First-principles data

Compound  Space group  Case  experiment  Theory  Remark  Result
2H-AgNiO2  P63/mmc  -  AgNiO2 (2H delafossite, charge-ordered tripled cell, P6322): ordered moment = 1.552 μB (for Ni, 4 K, neutron powder diffraction)  PBE  -  density of states within about 0.2 eV of the Fermi level 0.544 states/eV per atom; spin polarisation near the Fermi level 71.04 %; largest spin moment on one atom 0.704 μB
CaCuP  P63/mmc  (0001) biaxial strain, ε = +0.5%  -  vdW-DF-cx  -  density of states within about 0.2 eV of the Fermi level 0.130 states/eV per atom
HfMnAl  Amm2  -  -  PBE  -  volume 16 Å³ per atom
ordered Si0.5Ge2.5N4  Pm  [010], [001] shear strain component = +2.25%  -  PBEsol  -  mean electron mass 0.29 electron masses
rock salt NaF  -  -  volume = 12.44 Å³/atom (303 K, diffraction)  r²SCAN+rVV10  -  volume 12 Å³ per atom
Li2BiNbO6  R-3  +0.5% biaxial strain in the (0001) plane  -  PBE  -  strain normal to the (0001) plane -0.444 %
BaCaHf2O6  P4/mmm  lattice fixed to that of BaPbHf2O6  -  MS2  doubtful  hole mass (harmonic mean over directions) 1.252 m_e
ordered NiP0.5As0.5  Amm2  Amm2-ordered, unlike-pair fraction 50%  -  MACE-MPA-0 (machine-learned potential)  -  energy relative to the Amm2 order with 39% unlike pairs -4.915 meV/atom
cubic antiperovskite Ca3BiN  -  lattice fixed to that of Ca3AuN  -  PBEsol  -  mean distance to the nearest neighbour 2.583 Å; mean distance from the Bi site to its 12 nearest neighbours 3.374 Å
Ge3Si  C2/m  -3% biaxial strain in the (001) plane  -  PBEsol  -  energy relative to the unstrained cell 20.23 meV/atom; mean in-plane stress, positive in tension -5.050 GPa
GeCo  Pm-3m  spins ferromagnetic  -  PBE  -  volume 13 Å³ per atom
HfSSe  P3m1  +1.5% biaxial strain in the (0001) plane, other dimensions held  -  GW (G0W0 from PBE)  -  calculated smallest direct gap 2.513 eV
TiSiTe  -  sheet, on the lattice of ZrSiTe  -  HSE06  doubtful: this k-mesh is coarse for a metal  work function 5.0 eV
Li8SiO6  P63cm  -  volume = 9.03 Å³/atom (diffraction)  MACE-MPA-0 (machine-learned potential)  -  volume 9 Å³ per atom
AgSbSe2  P3m1  pressure: 6 GPa  -  LDA  -  volume 25 Å³ per atom
kesterite-type Cu2ZnSnS4  -  uniaxial strain ∥ [001]: -2.25%  unstrained Cu2ZnSnS4 (I-4): volume = 20.02 Å³/atom (293 K, diffraction)  PBE  -  volume 21 Å³ per atom
Zn3SeTe2  P3m1  -  -  r2SCAN  -  calculated smallest direct gap 1.097 eV
PbSn  P4/mmm  -  -  WC  -  energy of formation 0.1 eV per atom
L12 Pt3Ga  Pm-3m  +4.5% uniaxial strain along [001]  -  revTPSS  -  density of states within about 0.2 eV of the Fermi level 0.676 states/eV per atom; mean Fermi velocity 3.476 10⁵ m/s; uniaxial stress, positive in tension 9.616 GPa
Hf2ZrCN2  C2  +2.4% biaxial strain in the (001) plane  -  SevenNet-0 (machine-learned potential)  -  energy relative to the unstrained cell 15.65 meV/atom; mean in-plane stress, positive in tension 8.360 GPa
Sn3N4  P31c  -  Sn3N4 (γ, spinel, Fd-3m): shear modulus = 64 GPa (nanoindentation)  PET-OMat-S (machine-learned potential)  -  shear modulus (Hill average) 47.41 GPa; Young's modulus (Hill average) 125.9 GPa; elastic constant C11 181.6 GPa; elastic constant C12 88.24 GPa; elastic constant C13 88.37 GPa; elastic constant C33 202.6 GPa
BePbF4  Pnma  pressure: 1 GPa  -  HSE06@PBE  -  calculated band gap 6.6 eV
Ga2AlBN4  Pm  -  -  PBEsol  -  lattice constant a 4.881 Å; lattice constant b 3.014 Å; lattice constant c 5.259 Å; density 5.007 g/cm³; mean distance to the nearest neighbour 1.742 Å; β of the conventional cell 90.53 °
RuNi2  Amm2  -  -  PBEsol  -  density of states within about 0.2 eV of the Fermi level 1.465 states/eV per atom